{"compound": "In3Se2", "space_group": "C2/m, No. 12", "method": "HSE06", "volume [Å³ per atom]": 27.3}
{"compound": "vanadium dioxide(R)", "system": "at p = 2.5 GPa", "method": "HSE06", "volume [Å³ per atom]": 9.6, "experiment": "VO2 (P42/mnm) at ambient pressure: volume 9.77 Å³/atom (diffraction)"}
{"compound": "Al2AuZn3", "space_group": "R-3m, No. 166", "method": "PBEsol", "volume [Å³ per atom]": 15.9}
{"compound": "Na2LiTaS4", "space_group": "P-42m", "system": "+1% uniaxial strain along [100]", "method": "HSE06", "volume [Å³ per atom]": 36.8}
{"compound": "TiMoSSe3", "space_group": "P3m1", "system": "+1.6% biaxial strain in the (0001) plane", "method": "GFN1-xTB (tight binding)", "remark": "doubtful: it relaxed to a cell whose proportions differ from the given one's by over 8%", "volume [Å³ per atom]": 19.7}
{"compound": "RuCu3", "space_group": "Pm-3m, No. 221", "method": "r2SCAN", "volume [Å³ per atom]": 12.1}
{"compound": "Ir5Si", "space_group": "Cmmm, No. 65", "method": "PET-OMat-S (machine-learned potential)", "volume [Å³ per atom]": 14.2}
{"compound": "A15 V3Ge", "system": "+1.2% strain applied along the [110] axis", "method": "HISS", "volume [Å³ per atom]": 13.0, "experiment": "unstrained V3Ge (Pm-3n): volume 13.65 Å³/atom (diffraction)"}
{"compound": "O1-nickel dioxide", "space_group": "P-3m1, No. 164", "system": "+1.5% strain applied along the [1-100] axis", "method": "rev-vdW-DF2", "volume [Å³ per atom]": 9.9}
{"compound": "LiBiS", "space_group": "P21/m, No. 11", "method": "vdW-DF3-opt2", "volume [Å³ per atom]": 24.3}
{"compound": "rock-salt GaP", "space_group": "Fm-3m", "method": "r2SCAN", "volume [Å³ per atom]": 16.8, "experiment": "GaP (F-43m): volume 20.24 Å³/atom (diffraction)"}
{"compound": "Ir2RhCu", "space_group": "Pmm2, No. 25", "method": "r2SCAN+SOC", "volume [Å³ per atom]": 13.5}
{"compound": "BaIrRhO6", "space_group": "P312, No. 149", "system": "+1% strain applied along the [0001] axis", "method": "r2SCAN", "volume [Å³ per atom]": 15.0}
{"compound": "W4Ti2C3Si3", "space_group": "P3m1, No. 156", "method": "HSE06", "volume [Å³ per atom]": 12.5}
{"compound": "ordered Zn0.75Cd0.25S0.25Se0.5Te0.25", "space_group": "P1, No. 1", "system": "-0.8% strain applied along the [001] axis", "method": "Stillinger-Weber (force field)", "volume [Å³ per atom]": 24.6}
{"compound": "Ti5Cu3", "space_group": "P4/mmm, No. 123", "method": "HSE06", "volume [Å³ per atom]": 15.1}